Formula & Space group & Case & Functional & Remark & Result & measured \\
\hline
GeTe3 & P21/m & - & rev-vdW-DF2 & - & enthalpy of formation 0.0 eV per atom & - \\
Sr2CoNbO6 & Fm-3m, #225 & - & DFT (LDA) & doubtful & me* 0.45 m_0 & - \\
CaCu2Te2 & P-3m1 & - & DFT-PBEsol & - & hole eff. mass (directional harmonic avg.) 0.211 m_0 & - \\
La2Rh3Cd & R-3m, #166 & - & DFT-HSE06 & - & density of states within about 0.2 eV of the Fermi energy 0.413 states/eV per atom; modulus of rigidity (Hill average) 34.09 GPa; Young's modulus (Voigt–Reuss–Hill average) 91.96 GPa; c11 143.9 GPa; c12 46.00 GPa; c13 91.85 GPa & - \\
ordered SnZnSe0.5Te1.5 & Cmmm, #65 & - & PET-OMAD-S (machine-learned potential) & - & modulus of rigidity (Hill average) 25.03 GPa; Young's modulus (Voigt–Reuss–Hill average) 64.94 GPa; isotropic Poisson ratio (VRH) 0.297; polycrystalline longitudinal sound velocity 3.593 km s⁻¹; speed of sound (shear waves, polycrystal) 1.930 km s⁻¹; Debye temperature derived from elastic moduli 217.6 K & - \\
Mo2Cu3 & P4/nmm & on the lattice of Ta2Cu3 & DFT-PBEsol & doubtful & reflectivity R(λ = 589 nm) 57.30 %; refractive index at 589 nm 2.959; extinction coefficient at 589 nm 3.471 & - \\
8H-silicon carbide & P6_3mc, #186 & -0.8% biaxial strain in the (11-20) plane & EDIP (force field) & - & cell volume per atom 10 Å³/atom & unstrained SiC (8-layer polytype, P63mc): volume = 10.34 Å³/atom (diffraction) \\
C7H10Se5 & P1, #1 & - & evGW@r²SCAN & - & calculated electronic band gap 4.0 eV & - \\
Li2TeI6 & R-3, #148 & - & PET-MAD-S 1.6+D3(BJ) (machine-learned potential) & - & modulus of rigidity (Hill average) 9.04 GPa; Young's modulus (Voigt–Reuss–Hill average) 22.25 GPa; c11 35.07 GPa; c12 8.53 GPa; c13 5.63 GPa; c33 19.65 GPa & - \\
BaBiO3 & Pm-3m & - & WC & - & cell volume per atom 17 Å³/atom & BaBiO3 (C2/m): volume = 16.51 Å³/atom (diffraction) \\
KMgBiF6 & P312, #149 & at 3 GPa & DFT-PBEsol & - & me* 1.37 m_0 & - \\
ordered Cd0.25Hg0.25Zn0.5Te & Cm, #8 & -1% biaxial strain in the (001) plane & HSE06@PBE & - & calculated electronic band gap 1.1 eV & - \\
AuCuPS4 & I-4, #82 & - & DFT-PBEsol & - & enthalpy of formation -0.2 eV per atom & - \\
SiH8 & I-4m2, #119 & at 2 GPa & DFT (LDA) & without LO-TO splitting & maximum zone-center phonon frequency (no LO-TO splitting) 4049 cm⁻¹ & - \\
NiMoF6 & R-3, #148 & -1.2% uniaxial strain along [0001] & DFT-HSE06 & - & mean strain normal to the load axis 0.715 % & - \\
CaS2 & Pna21 & - & rev-vdW-DF2 & - & modulus of rigidity (Hill average) 21.73 GPa; Young's modulus (Voigt–Reuss–Hill average) 57.07 GPa; isotropic Poisson ratio (VRH) 0.313; polycrystalline longitudinal sound velocity 5.551 km s⁻¹; speed of sound (shear waves, polycrystal) 2.895 km s⁻¹ & - \\